Crystal & Symmetry & Method & Remark & Energy of formation [eV per atom] & measured \\
\hline
ordered In0.5GaAl0.5O3 & Cm & LAK & doubtful: it includes the strain energy of another functional's geometry & -2.40 & - \\
anti-NiAs-type niobium nitride & - & PBE+D2 & doubtful: it includes the strain energy of another functional's geometry & -1.27 & NbN (phase not stated): formation enthalpy -56.2 kcal/mol (298 K) \\
geikielite (magnesium titanate) & - & WC & doubtful: it includes the strain energy of another functional's geometry & -3.05 & formation enthalpy -1570 kJ/mol, or -3.26 eV/atom (298 K, Kubaschewski's thermochemical tables) \\
In2ScAlO6 & R3 & BLYP & - & -2.43 & - \\